First-principles data

* AlB2-type chromium diboride, +1.5% shear strain between [1-100] and [11-20]: DFT (PBEsol) density of states within about 0.2 eV of the Fermi level 0.860 states/eV per atom, mean Fermi velocity 2.692 10⁵ m/s, spin polarisation near the Fermi level 56.19 %, largest spin moment on one atom 0.545 μB, energy relative to the unstrained cell 1.060 meV/atom, shear stress 3.086 GPa [measured: unstrained CrB2 (hexagonal C32 (AlB2-type), P6/mmm): ordered moment = 0.5 μB (single crystal, for Cr, neutron scattering)]
* Ba2Sr2Ag (P4/mmm), on the lattice of Ba2Sr2Cu: rSCAN density of states within about 0.2 eV of the Fermi level 0.944 states/eV per atom
* alpha-VIr, -1.2% uniaxial strain along [010]: SG4 density of states within about 0.2 eV of the Fermi level 0.675 states/eV per atom, mean Fermi velocity 2.803 10⁵ m/s, energy relative to the unstrained cell 1.803 meV/atom, uniaxial stress, positive in tension -3.408 GPa
* Sr2Ru4Si2AsP (Amm2, #38): AM05 density of states within about 0.2 eV of the Fermi level 0.470 states/eV per atom
* Ag3Au2Zn (P4/mmm, #123): LDA (VWN) density of states within about 0.2 eV of the Fermi level 0.286 states/eV per atom
* Ir3Ga2B (Pmm2, #25): DFT (r2SCAN) density of states within about 0.2 eV of the Fermi level 0.250 states/eV per atom, Drude plasma energy (mean over directions) 5.325 eV, resistivity times mean free path, ρλ (mean over directions) 13.81 10⁻¹⁶ Ω m²
* ReNb2S2Se4 (P3m1, #156): mTASK density of states within about 0.2 eV of the Fermi level 0.480 states/eV per atom, spin polarisation near the Fermi level 4.74 %, largest spin moment on one atom 2.492 μB
* Cu2HgPbS2Te2 (Fmm2, #42): DFT (r2SCAN) density of states within about 0.2 eV of the Fermi level 0.354 states/eV per atom
* ordered Sr0.5Ca0.5N2 (C2, #5), +1% uniaxial strain along [010]: TASK density of states within about 0.2 eV of the Fermi level 0.437 states/eV per atom
* Mg3Cu2Tl (P4/mmm): r2SCAN+SOC density of states within about 0.2 eV of the Fermi level 0.268 states/eV per atom
* ordered Sn0.5Ge0.25Si0.25 (Pmm2, #25): DFT (LDA) density of states within about 0.2 eV of the Fermi level 0.076 states/eV per atom
* Rh3NiGa2 (P-3m1), +0.75% shear strain between [0001] and [11-20]: HISS density of states within about 0.2 eV of the Fermi level 0.161 states/eV per atom, spin polarisation near the Fermi level -17.85 %, largest spin moment on one atom 1.483 μB, energy relative to the unstrained cell 0.220 meV/atom, shear stress 0.742 GPa